GFN1-xTB (tight binding) gives a sheet of WSe2 (+2% biaxial strain in its plane) an energy relative to the unstrained cell of 9.294 meV/atom and a mean in-plane stress, positive in tension of 2.288 N/m.
PBEsol predicts that trigonal tellurium has a volume of 32.0 Å³ per atom. When it is measured, the volume is 34.00 Å³/atom (diffraction).